First-principles data

Calculations on Heusler MnRu2Si ((001)-plane biaxial strain: -1.5%) with DFT (PBE) yield a magnetic moment per atom of 0.75 μB per atom.
Calculations on tetragonal Ruddlesden-Popper Sr3Hf2O7 (space group I4/mmm) (+1.2% uniaxial strain along [110]) with DFT-LDA yield a computed direct gap E_g,dir of 3.669 eV.
Calculations on LiPbFeF6 (space group P-31c) with PBE+U yield a maximum atom-resolved spin moment of 4.420 μ_B.
Calculations on Fe2PtNi2 (space group Cm, no. 8) ((001)-plane biaxial strain: +3%) with DFT (PBEsol) yield a lattice parameter a of 8.676 angstrom, a b lattice parameter of 2.682 angstrom, a c of 6.282 angstrom, a density of 11.70 g/cm^3, a mean nearest-neighbour distance of 2.475 angstrom and a shortest Ni–neighbor distance in the first coordination shell of 2.434 angstrom.
Calculations on ZrV2 (space group Fd-3m, no. 227) (cell parameters taken from ZrFe2) with DFT (PBE) yield a density of states N(E) averaged over approximately E_F ± 0.2 eV of 1.459 states/eV per atom.
Calculations on Cr2Mn2C (space group P4/mmm, no. 123) with vdW-DF yield a V/N of 10.9 Å³ per atom.
With DFT (PBE), we obtain for tetragonal MoO2 (+1.2% uniaxial strain parallel to [001]) a lattice parameter a of 4.648 angstrom, a c of 3.235 angstrom, a density of 6.080 g/cm^3, a mean nearest-neighbour distance of 2.010 angstrom, a shortest Mo–neighbor distance in the first coordination shell of 2.010 angstrom and a longest center-to-vertex distance in the Mo coordination polyhedron of 2.061 angstrom. As measured, unstrained MoO2 (P42/mnm) has a = 4.847, c = 2.814 Å (diffraction). As measured, unstrained MoO2 (monoclinic, P21/c) has a density of 6.34 g/cm³.
With PBE0@PBE, we obtain for Ba2LaNbO6 (space group Fm-3m) a computed VBM–CBM gap of 5.58 eV.
With DFT (PBEsol), we obtain for TiNbC2 (space group P4/mmm, no. 123) (+4.5% biaxial strain in (001), no Poisson relaxation) a computed VBM–CBM gap of 0.00 eV.
Calculations on beta-CuCl ((0001)-plane biaxial strain: +2%) with DFT (PBE) yield a V/N of 20.5 Å³ per atom. When unstrained CuCl (P63mc) is measured, the volume is 21.25 Å³/atom (diffraction).
Calculations on ordered Hf0.25Zr0.75O2 (space group P-42m, no. 111) ((110)-plane biaxial strain: -2%) with PET-OMat-S (machine-learned potential) yield an energy relative to the unstrained structure of 8.132 meV atom⁻¹ and a mean biaxial stress (tension positive) of -5.868 GPa.
Calculations on an atomically thin sheet of ordered SnS0.5Se0.5 with PET-OMAD-S (machine-learned potential) yield a mean 2D Young's modulus of 30.59 N/m.
Calculations on Hf2ZrV2O10 (space group R3m) with DFT (PBE) (remark: doubtful: it includes the strain energy of another functional's geometry) yield an E_f of -2.89 eV atom⁻¹.
With DFT-LDA, we obtain for ordered AlAs0.5Sb0.5 (space group R3m, no. 160) (shear strain of +4.5% between the [1-100] and [0001] directions) a mean nearest-neighbour distance of 2.499 angstrom, a shortest Al–neighbor distance in the first coordination shell of 2.450 angstrom and a longest center-to-vertex distance in the Al coordination polyhedron of 2.646 angstrom.
With DFT-LDA, we obtain for CuI2 (space group P4/mmm, no. 123) an average electron speed at the Fermi level of 5.649 10⁵ m/s.
Calculations on GaAl2N3 (space group C222, no. 21) ((100)-plane biaxial strain: +3%) with r2SCAN meta-GGA yield a longest center-to-vertex distance in the N coordination polyhedron of 1.971 angstrom and an ε_zz (z normal to the (100) plane) of -3.413 %.